DFT results

Compound & Space group & System & Theory & Result & expt. \\
\hline
trigonal ScRe2C2 & #164 & - & r2SCAN & formation energy per atom -0.36 eV per atom & - \\
monoclinic NaLiRuNbO6(111) & #7 & - & r2SCAN & specific surface energy 0.97 J m⁻² & - \\
Pt4Ge5 & P63/mmc & - & r2SCAN & formation energy per atom -0.30 eV per atom & - \\
orthorhombic TlFeO(CO3) & #29 & - & HSE06 & maximum atomic magnetic moment μ_max 3.81 μ_B; saturation magnetization 0.00 T; magnetic energy difference ΔE = E_other − EFM (lowest-energy other order) -215 meV per magnetic atom & - \\
hexagonal La2Ni2Te5 & #194 & - & r2SCAN+rVV10 & formation energy per atom -0.80 eV per atom & - \\
orthorhombic silver sesquioxide & #43 & - & r2SCAN & formation energy per atom -0.05 eV per atom & formation enthalpy 33.9 kJ/mol (298 K) \\
rhombohedral NiSc3O6 & #148 & - & r2SCAN+U & crystal density 4.28 g/cm^3; ΔE vs. competing phases 61 meV atom⁻¹ & - \\
cubic VPd6Sb(331) & #225 & - & r2SCAN & specific surface energy 1.57 J m⁻² & - \\
rhombohedral Cs3TlI4 & #166 & - & r2SCAN & computed smallest direct band-gap energy Eg,dir 3.73 eV & - \\
trigonal ScW2N5 & #147 & - & r2SCAN & crystal density 6.74 g/cm^3; ΔE vs. competing phases -13 meV atom⁻¹; cohesive energy of the solid 6.40 eV per atom & - \\
monoclinic Be4SiN4(110) & #8 & - & r2SCAN & specific surface energy 2.32 J m⁻² & - \\
tetragonal MgV4Pd2 & #139 & - & r2SCAN+rVV10 & formation energy per atom -0.29 eV per atom & - \\
orthorhombic Pt2Au2IrO5 & #31 & - & r2SCAN & formation energy per atom -0.49 eV per atom & - \\
monoclinic Sc5Sb3Te12 & #10 & non-spin-polarized & r2SCAN+rVV10 & crystal density 5.51 g/cm^3; cohesive energy of the solid 3.87 eV per atom & - \\
orthorhombic Ba2HfSe4 & #64 & non-spin-polarized & r2SCAN & crystal density 5.82 g/cm^3; cohesive energy of the solid 4.97 eV per atom & - \\
TlTaS3 & Pnma & - & r2SCAN+rVV10 & shear modulus of elasticity 20 GPa; Young's modulus of elasticity 52 GPa & - \\
monoclinic Zr2Nb2C3 & #12 & - & r2SCAN & atomic volume 13.8 Å^3/atom & - \\
tetragonal YThAu2AlSn & #115 & - & r2SCAN & bulk elastic modulus 93 GPa & - \\
AgGa4P3Se2 & C2/c & - & r2SCAN+rVV10 & crystal density 4.94 g/cm^3; ΔE vs. competing phases 32 meV atom⁻¹; cohesive energy of the solid 3.62 eV per atom & - \\
CsCe(CN2)2 & C2/c & - & r2SCAN & atomic volume 19.8 Å^3/atom & - \\
cubic lithium rhenate(VII) & #216 & - & r2SCAN & atomic volume 25.1 Å^3/atom & LiReO4 (P-1): volume 14.47 Å³/atom (diffraction) \\
Hf3Si & I-4 & - & r2SCAN & shear modulus of elasticity 72 GPa; Young's modulus of elasticity 182 GPa & - \\
monoclinic Ti2RuO6 & #14 & - & r2SCAN+U & maximum atomic magnetic moment μ_max 0.98 μ_B; saturation magnetization 0.00 T; magnetic energy difference ΔE = E_other − EFM (lowest-energy other order) -171 meV per magnetic atom & - \\
tetragonal Bi2Mn2O3Se2 & #139 & - & r2SCAN & shear modulus of elasticity 38 GPa; Young's modulus of elasticity 99 GPa & - \\